At the DFT (r2SCAN) level, Zn3Mn9O16 (#115) shows a formation energy per atom of -2.01 eV per atom.
According to hybrid DFT (HSE06), Ruddlesden-Popper Ca3Ti2O7 has a computed bandgap energy of 4.08 eV. When it is measured, the band gap is 3.94 eV (single crystal, 300 K, optical absorption).
According to DFT (r2SCAN), a MnNiAl2(101) slab (#123) has an E_surf of 1.93 J/m2.
At the Boltzmann equation in r²SCAN, with Pt's mass set to 12 level, Gd7Pt2Te2 (#44) (temperature: 300, mass of: Pt, mass: 12.0) shows a mean fractional linewidth ⟨Γ/ω⟩ at T = 300 K from the phonon BTE (r2SCAN, one element assigned a different mass) of 2.46 %, a relative coherence contribution to the lattice thermal conductivity at 300 K (BTE, r2SCAN, one element's mass changed) of 7.90 %, a four-phonon contribution to the total scattering rate of heat-carrying phonons at 300 K with one element's mass modified (BTE, r2SCAN) of 10.8 % and a mean free path above which phonons carry half of the heat at 300 K (Boltzmann transport equation, r²SCAN, altered mass for one element) of 21.4 nm.
At the r²SCAN, with independent particles level, NpPu6O12 (R-3) shows an optical constant k of the film at 248 nm of 0.52 and a n (film, λ = 248 nm) of 2.47.
At the Meep, on r²SCAN level, MnPd4 (#87) shows a dense L/S contrast of the mask of 94.1 % and a mask ΔBF between two pitches of 14.4 nm.
At the HSEsol level, Ba2AsCl (R-3m) shows an ε∞ of 5.23, a lowest zone-center optical phonon frequency of 75 cm⁻¹ and a max. Gamma-point phonon frequency (incl. LO/TO splitting) of 185 cm⁻¹.
According to rev-vdW-DF2, 1T-TiTe2 (#164) has a computed bandgap energy of 0.00 eV. When it is measured, the band gap is 0 eV (metallic, no gap).
According to r²SCAN, harmonic, Sr3Zn3Al (#63) has a lowest zone-centre optical mode frequency calculated with r2SCAN (negative if imaginary) of 44 cm⁻¹, a highest Γ-point phonon frequency without LO-TO splitting (r2SCAN) of 251 cm⁻¹, a lowest cell-doubling phonon frequency (r2SCAN, negative if imaginary) of 23 cm⁻¹, a r²SCAN minimum phonon frequency (negative if imaginary, otherwise set to 0) of 0 cm⁻¹, a highest frequency in the r²SCAN phonon dispersion of 251 cm⁻¹ and a r²SCAN mean phonon frequency of 110 cm⁻¹.
At the r²SCAN+rVV10 level, ordered Zr0.5Ti0.5S3 (#6) shows a B0 of 43 GPa.
At the r²SCAN+rVV10 level, Ba4Ge2Te5Se3 (P1) shows a mass density of 5.35 g/cm3, an energy relative to competing phases of 14 meV atom⁻¹ and a cohesive energy of the solid of 4.08 eV per atom.
At the r²SCANh level, KInBr4 (#52) shows a computed bandgap energy of 4.17 eV.